How well do first-principles methods describe brannerite-type MnV2O6?

Direct gap. Calculations give 1.23 eV with r2SCAN+U+rVV10, 2.05 eV with GW (G₀W₀@r2SCAN), 1.44 eV with r2SCAN+U, 2.11 eV with HSE and 1.04 eV with r²SCAN. Experiment gives 1.44 eV (smallest direct gap, powder, diffuse reflectance).

Band gap. Calculations give 0.37 eV with PBEsol+SOC, 1.75 eV with GW (G₀W₀@r2SCAN), 0.17 eV with DFT-LDA, 1.07 eV with r2SCAN+U+rVV10, 1.92 eV with PBEsol+DMFT, 0.96 eV with r²SCAN, 0.80 eV with r2SCAN+rVV10, 2.11 eV with evGW0@r2SCAN, 2.64 eV with G₀W₀@HSE06, 5.45 eV with r2SCAN50, 1.28 eV with r2SCAN+U, 0.69 eV with PBEsol+U and 1.98 eV with HSE. In the lab it is 1.31 eV (powder, diffuse reflectance).

Volume. Calculations give 10.81 Å³/atom with GGA-PBEsol, 11.05 Å³/atom with r2SCAN+U+rVV10, 10.9 Å³/atom with r2SCAN+rVV10, 11.83 Å³/atom with PET-OMat-S (machine-learned potential), 11.28 Å³/atom with r2SCAN+U and 11.15 Å³/atom with r²SCAN. Measurements give 11.39 Å³/atom (diffraction).